When Hg<sub>3</sub>STe<sub>2</sub> (space group I-4m2, tetragonal) is calculated with Stillinger-Weber (force field), the cell volume per atom is 30.6 Å^3/atom.

When ScIrGa (space group Pnma, orthorhombic) is calculated with PET-MAD-S 1.6 (machine-learned potential), the cell volume per atom is 17.0 Å^3/atom.

When LuAg4 (space group I4/m) is calculated with PBEsol, the cell volume per atom is 18.0 Å^3/atom. In the lab, it shows a volume of 18.50 Å³/atom (diffraction).

We ran PBEsol on V<sub>2</sub>Co<sub>2</sub>Zn (space group P4/mbm, tetragonal) and found that its cell volume per atom is 12.0 Å^3/atom.